DFT results

[PBEsol+D3(BJ)] cubic KCdF3 [Pm-3m] (remark: doubtful: it includes the strain energy of another functional's geometry): formation energy per atom = -2.41 eV atom⁻¹
[r2SCAN] SrCaO2 (strontium calcium oxide) [#166], 1/1 superlattice: formation energy per atom = -3.10 eV atom⁻¹
[SevenNet-l3i5 (machine-learned potential)] Co2AlSi2 (cobalt aluminum silicide) [#164]: formation energy per atom = -0.57 eV atom⁻¹
[WC] AgCuAuI2Br2 [#5], 1/1 superlattice: formation energy per atom = -0.25 eV atom⁻¹
[LAK] Cr-Rh compound CrRh5 [#123] (remark: doubtful: it includes the strain energy of another functional's geometry): formation energy per atom = 0.10 eV atom⁻¹
[r2SCAN+rVV10] Mo-Ni-Cu-Pd compound MoNi3Cu2Pd2 [#6], 2/2 superlattice (remark: doubtful: it includes the strain energy of another functional's geometry): formation energy per atom = 0.11 eV atom⁻¹
[PBEsol] Ta-Mo-W compound Ta2Mo3W3 [#47], 1/1 superlattice: formation energy per atom = -0.11 eV atom⁻¹
[SG4] BaZn2Bi2 [I4/mmm] (remark: doubtful: it includes the strain energy of another functional's geometry): formation energy per atom = -0.39 eV atom⁻¹
[HSE06] OsRuAl4 [P21/c], 2 + 2 superlattice: formation energy per atom = -0.66 eV atom⁻¹
[RPA@r2SCAN] ScAlN2 (scandium aluminum nitride) [#26] (remark: doubtful: it includes the strain energy of another functional's geometry): formation energy per atom = -1.63 eV atom⁻¹
[vdW-DF-cx] PuGa2 [P6/mmm] (remark: doubtful: it includes the strain energy of another functional's geometry): formation energy per atom = -0.48 eV atom⁻¹ [lab value: formation enthalpy -189.9 kJ/mol (solution calorimetry)]
[PET-MAD-S 1.6 (machine-learned potential)] Os-Ga compound Os4Ga [#87]: formation energy per atom = 0.21 eV atom⁻¹
[HSE06] Ba3SSe2 [P-3m1]: formation energy per atom = -2.30 eV atom⁻¹
[rev-vdW-DF2] In2SeSH2 [#6], 2/2 superlattice: formation energy per atom = -0.34 eV atom⁻¹
[PET-OMat-S (machine-learned potential)] CoCu2Al2 [Imm2]: formation energy per atom = -0.16 eV atom⁻¹
[r2SCAN] Li2RuIrNi2Ga2 [P-4m2], 2 + 2 superlattice: formation energy per atom = -0.29 eV atom⁻¹
[r2SCAN] CuBSeS [#24], 1/1 superlattice: formation energy per atom = -0.32 eV atom⁻¹
[PBEsol] Co-Fe-Al-Ga compound Co4Fe2AlGa [#59], 2/2 superlattice: formation energy per atom = -0.30 eV atom⁻¹
[r2SCAN] TiBrClI2 [Cmmm], 1 + 1 superlattice (remark: doubtful: it includes the strain energy of another functional's geometry): formation energy per atom = -1.30 eV atom⁻¹
[PBEsol] Cr2TiTe2Se2 [#11], 2/2 superlattice: formation energy per atom = -0.48 eV atom⁻¹
[r2SCAN] MoWRhCo [Pmmm], 1 + 1 superlattice: formation energy per atom = 0.02 eV atom⁻¹
[LAK] NaCdInS3 (sodium cadmium indium sulfide) [#8] (remark: doubtful: it includes the strain energy of another functional's geometry): formation energy per atom = -1.08 eV atom⁻¹
[TM] YZrCoNiAl [#25], 2/2 superlattice (remark: doubtful: it includes the strain energy of another functional's geometry): formation energy per atom = -0.40 eV atom⁻¹
[mBEEF] TaRuSi (tantalum ruthenium silicide) [#187]: formation energy per atom = -0.51 eV atom⁻¹